DFT results

monoclinic NaPt(SO4)2 (C2/m, monoclinic) / r²SCAN / volume: 12.8 Å³ per atom
CuF2 (Pbcn) / r2SCAN+U / volume: 11.3 Å³ per atom; vs lab value: CuF2 (P21/c): volume 11.45 Å³/atom (diffraction)
orthorhombic ordered LuSBr0.5Cl0.5 (Pmm2, orthorhombic) / r2SCAN+rVV10 / volume: 26.3 Å³ per atom
La2Pd6Si3 (P-62m) / r²SCAN / volume: 18.7 Å³ per atom